First-principles data

Calculations on monoclinic CaGe4O9 (space group C2) ((010) plane strained biaxially by -1%) with DFT-LDA yield a calculated smallest direct gap of 3.574 eV.
Calculations on monoclinic In4N2S2Se (space group C2/m) with HSE yield an average volume per atom of 20.1 Å^3/atom.
Calculations on cubic InCo2Ti (space group Fm-3m) with PBEsol+SOC yield a magnetization M of 0.26 μB/atom.
Calculations on tetragonal LiNa3Te2 (space group P-4m2) with HSE yield a volumetric mass density of 3.040 g/cm³, a mean NN distance of 3.069 angstrom, a lattice parameter a of 5.037 angstrom, a lattice parameter c of 7.129 angstrom and a mean bond length between the Te site and its 8 nearest neighbours of 3.086 angstrom.
With PET-OMat-S (machine-learned potential), we obtain for tetragonal V2YGe2 (space group I4/mmm) an elastic stiffness c44 of 83.26 GPa and a Poisson's ratio νH in the Hill approximation of 0.310.
With evGW0@r²SCAN, we obtain for hexagonal NaCs2P (space group P6_3/mmc) a calculated VBM–CBM gap of 1.09 eV.
Calculations on Hf3TiRh4As4 (space group P-43m) with SOGGA11 yield an average volume per atom of 18.3 Å^3/atom.
Calculations on Sc2InAlN4 (space group P4mm) (+0.75% biaxial strain in the (001) plane) with HSE yield a calculated VBM–CBM gap of 1.34 eV.
Calculations on hexagonal Ru5Nb (space group P-62m) with AM05 yield an electronic density of states near the Fermi level (within about 0.2 eV) of 0.990 states/eV per atom.
Calculations on orthorhombic Al3PdTaTi (space group Amm2) with r²SCAN yield a λ of 0.319 and a conduction-electron mean free path at room temperature of 8.939 nm.
Calculations on triclinic Sn2Li2BrCl5 (space group P1) with HSEsol yield a polycrystalline shear wave velocity of 1.409 km s⁻¹ and a Debye temperature (elastic) of 160.0 K.
With PET-OMat-S (machine-learned potential), we obtain for full-Heusler GaMnCo2 (uniaxially strained by +1.5% along [111]) (remark: without LO-TO splitting) a highest optical phonon frequency at Γ of 260 cm-1. Experimentally, GaMnCo2 (Fm-3m) has a highest zone-centre phonon of 260 cm⁻¹ (film, room-temperature infrared reflectance and transmittance).
Calculations on orthorhombic Al4Ni2TaTi (space group Pmm2) (uniaxially strained by -2% along [001]) with HSE03+SOC yield an electronic density of states near the Fermi level (within about 0.2 eV) of 0.474 states/eV per atom, an elastic strain energy of 3.661 meV/atom and an applied uniaxial stress (σ > 0 for tension) of -4.084 GPa.
With HSE, we obtain for rock-salt GaTe (space group Fm-3m) (-3% uniaxial strain along [111]) a calculated VBM–CBM gap of 0.00 eV. When unstrained GaTe (C2/m) is measured, the band gap is 1.69 eV.
Calculations on In4NAs2P (space group R3m) with HSE12s yield an average volume per atom of 24.2 Å^3/atom.
Calculations on tetragonal CaBa3Se4 (space group P4/mmm) (uniaxially strained by -4.5% along [110], zero transverse strain) with HSE yield a calculated smallest direct gap of 2.580 eV.
Calculations on tetragonal Pb4YSr (space group I-4m2) with r²SCAN (remark: without LO-TO splitting) yield a highest optical phonon frequency at Γ of 127 cm-1.
With LC-ωPBE, we obtain for SnTiO3 (space group P21/m) a calculated smallest direct gap of 8.232 eV.
Calculations on La2BiO2 (space group I4/mmm) (+0.8% biaxial strain in the (001) plane) with r²SCAN yield an average volume per atom of 23.9 Å^3/atom.
With WC, we obtain for trigonal InBaP (space group P3m1) a calculated smallest direct gap of 0.836 eV.
Calculations on hexagonal NiZrAs (space group P6_3/mmc) with AM05 yield an electronic density of states near the Fermi level (within about 0.2 eV) of 0.659 states/eV per atom.
With GGA-PBEsol, we obtain for orthorhombic Rb2SICl3Br2 (space group Fmm2) (lattice parameters set to Cs2SICl3Br2 values) a mean electronic dielectric constant ε∞ of 4.313 and an isotropically averaged refractive index n(λ → ∞) of 2.077.
With r²SCAN, we obtain for Be3ZnTe4 (space group P-43m) a static εr of 8.8.
Calculations on trigonal Al4In2P3Sb3 (space group P3m1) with GGA-PBEsol yield a bulk modulus of 61 GPa.
Calculations on tetragonal CuCd5 (space group P4/mmm) (lattice parameters set to Au5Cu values) with r²SCAN+D4+SOC yield an electronic density of states near the Fermi level (within about 0.2 eV) of 0.281 states/eV per atom.
With RPA@PBEsol, we obtain for VNi (space group P4/mmm) (remark: doubtful: it includes the strain energy of another functional's geometry) an E_form of -0.16 eV atom⁻¹.
Calculations on tetragonal Ag2Ba2SeTeF2 (space group P4mm) ((100) plane strained biaxially by +1.5%) with HSE yield a calculated VBM–CBM gap of 2.06 eV.
Calculations on tetragonal BaNaSF (space group P4/nmm) (uniaxially strained by +1.2% along [001]) with GGA-PBEsol yield an elastic strain energy of 0.426 meV/atom and an applied uniaxial stress (σ > 0 for tension) of 0.526 GPa.
With r²SCAN, we obtain for cubic Ni3Hf (space group Pm-3m) an average volume per atom of 12.6 Å^3/atom.
Calculations on tetragonal PbSr3Te4 (space group P4/mmm) with TPSS yield a calculated VBM–CBM gap of 1.50 eV.
Calculations on tetragonal Ga4InCuY (space group P4/mmm) with SevenNet-0 (machine-learned potential) yield a lowest zone-centre optic mode frequency (negative when imaginary) of 47.19 cm-1.
With DFT-LDA, we obtain for tetragonal AlCu2W (space group P4/mmm) an average volume per atom of 12.6 Å^3/atom.